At the DFT-PBE level, rhombohedral ordered Mg0.5Zn0.5Se in R3m, rhombohedral (remark: without LO-TO splitting) shows a highest phonon wavenumber at q = 0 (without LO–TO splitting) of 293 cm-1.

At the DFT-PBE level, cubic lead niobium oxide (PbNbO3) in Pm-3m, cubic shows a N(E) within ~0.2 eV of EF of 0.378 states/eV per atom.

At the DFT-PBEsol level, an atomically thin sheet of nickel telluride (NiTe2) shows a calculated band gap of 0.00 eV.

At the HSE06@PBE level, orthorhombic lead bismuth niobium oxide (Pb2BiNbO6) in Pmm2, orthorhombic shows a calculated band gap of 2.39 eV.

According to DFT (LDA), orthorhombic CsNO in Amm2, orthorhombic has a calculated band gap of 0.00 eV.

According to SevenNet-0 (machine-learned potential), cubic magnesium antimonide (Mg2Sb) in Fm-3m, cubic has an isotropic shear modulus μ (Hill approximation) of 10.42 GPa, an E_Hill of 28.52 GPa, a C11 of 48.31 GPa, a C12 of 29.92 GPa, a C44 of 11.33 GPa and a ν_VRH of 0.368.

At the DFT (LDA) level, trigonal ordered Mg0.5Cd0.5S in P3m1, trigonal shows an isotropic shear modulus μ (Hill approximation) of 17.70 GPa, an E_Hill of 48.64 GPa, a C11 of 90.20 GPa, a C12 of 55.98 GPa and a C13 of 48.10 GPa.

According to DFT-PBE, orthorhombic ordered Hf0.5Zr0.5Si in Pmc2_1, orthorhombic (sheared by +2.4% between the [001] and [010] axes) has a N(E) within ~0.2 eV of EF of 0.255 states/eV per atom, a total energy per atom referenced to zero strain of 3.023 meV per atom and a shear stress of 2.301 GPa.

At the DFT-PBE level, monoclinic ordered Sn0.5Si0.5Se2 in P2, monoclinic shows a ρ of 4.255 g/cm^3, a mean nearest-neighbor separation of 2.389 Å, a lattice parameter along the a axis of 7.453 Å, a lattice parameter b of 6.198 Å, a lattice constant c of 11.73 Å and a lattice parameter β (conventional cell) of 90.74 deg.

At the PBE+D3(BJ) level, rhombohedral ordered Bi2S1.5Te1.5 in R3m, rhombohedral (+2% [1-100] uniaxial strain) shows a calculated minimum direct band gap of 0.267 eV. As measured, unstrained Bi2S1.5Te1.5 (alloy, R-3m) has a band gap of 0.2 eV (ARPES at 10-80 K).

According to DFT-r2SCAN, orthorhombic intermetallic AuAg9In2 in Cmmm, orthorhombic (-0.8% [100] uniaxial strain) has a mean atomic volume of 18.0 A^3/atom.

At the DFT-PBE level, trigonal cesium lithium iron fluoride (Cs2LiFeF6) in P-3m1, trigonal shows a ρ of 4.018 g/cm^3, a mean nearest-neighbor separation of 2.224 Å, a lattice parameter along the a axis of 6.376 Å, a lattice constant c of 5.196 Å and a mean bond length between the Cs site and its 12 nearest neighbours of 3.286 Å.

According to PBE+U, LuNiBi in F-43m (on the lattice of LuNiSb) has a net magnetization of 0.00 μB per atom.

According to DFT (LDA), tetragonal strontium cadmium tungsten oxide (Sr2CdWO6) in I4/m, tetragonal (with the lattice vectors of Sr2MgWO6) has a calculated minimum direct band gap of 2.978 eV.

At the revTPSS level, GaAlO3 in Pm-3m shows a N(E) within ~0.2 eV of EF of 0.399 states/eV per atom.

According to TPSS, rhombohedral ordered ScGa0.5Al0.5S3 in R3, rhombohedral has a calculated band gap of 1.65 eV.